DFT results

formula	space group	theory	result	observed
TbTl	Pm-3m	GGA-PBEsol	electron-phonon resistivity at 300 K 35 uOhm cm	-
TaNb₄Sb₂Te₂	C2/m, No. 12	r2SCAN+rVV10	density 9.01 g cm⁻³; formation energy with respect to competing phases 10 meV per atom; atomization energy per atom 5.48 eV per atom; density of states at the Fermi energy 0.51 per eV per atom	-
VB₃	P6/mmm, No. 191	r²SCAN	density 4.09 g cm⁻³; formation energy with respect to competing phases 167 meV per atom; atomization energy per atom 6.22 eV per atom; density of states at the Fermi energy 0.32 per eV per atom	-
Hg3Sb2OF6	C2	r²SCAN	density 6.23 g cm⁻³; atomization energy per atom 2.92 eV per atom	-
LiAlGe2As4	I-4	r2SCAN+rVV10	formation enthalpy -0.3 eV per atom	-
Nb₂FeH₂	I4/mmm, No. 139	r2SCAN, from the Fermi surface	average Drude plasma frequency 3.56 eV	-
Na2SnCl6	R3	GGA-PBEsol	formation enthalpy -1.4 eV per atom	-
Hg₃ZrTe₂Br₆	P2₁/c, No. 14	HSE	calculated direct band gap 3.20 eV	-
scheelite-type PbWO4	I41/a	DD-r2SCANH with spin-orbit coupling	calculated band gap E_g 4.9 eV	optical gap 4.3 eV (exciton peak from polarized reflectivity)
Al(NH₃)₂I₃	C2/m, No. 12	HSE06+D3	atomic volume 16 A^3/atom	-
Li2Ti3ReSi3	Amm2	r²SCAN	formation enthalpy -0.5 eV per atom	-
CeNiBe	P-62m	PBE, from the Fermi surface	average Drude plasma frequency 2.79 eV	-
LaCd3	Fm-3m	r²SCAN	magnetic moment per atom 0.0 μB/atom	-
NiRuBeSi	F4̄3m, No. 216	r²SCAN	electron-phonon resistivity at 300 K 12 uOhm cm	-
TiMoSn	Cmcm	r²SCAN	magnetic moment per atom 0.0 μB/atom	-
lithium trifluoroberyllate (LiBeF₃)	R3̄, No. 148	r2SCAN+rVV10	atomic volume 12 A^3/atom	-